CsKS (R-3m), cell parameters taken from CsKSe by HISS => calculated band gap 3.13 eV
L12 MnNi3 (Pm-3m), +0.8% biaxial strain in the (001) plane by MEAM (force field) (remark: without LO-TO splitting) => top optical phonon 318 cm-1
RaSrO2 (R-3m) by DFT-r2SCAN => calculated band gap 2.92 eV
rocksalt GaTe, +2.25% (001) biaxial strain by DFT-PBEsol => volume 25.1 Å³/atom; vs experimental value: unstrained GaTe (C2/m): volume 29.94 Å³/atom (diffraction)
AlB3Sb3As (Pm) by SevenNet-l3i5 (machine-learned potential) (remark: without LO-TO splitting) => top optical phonon 632 cm-1
AlNO4 (P2_1) by MACE-MPA-0 (machine-learned potential) (remark: without LO-TO splitting) => top optical phonon 990 cm-1
TiNb2B4 (Immm) by PET-OMAD-S (machine-learned potential) => shear modulus (Hill average) 191.2 GPa, Young's modulus (Hill average) 450.9 GPa, Poisson's ratio (Hill average) 0.179, longitudinal speed of sound in a polycrystal 8.644 km/s, transverse speed of sound in a polycrystal 5.405 km/s, elastic Debye temperature 821.8 K
Nb4Ru (R-3m) by DFT-HSE06 => bulk modulus 218 GPa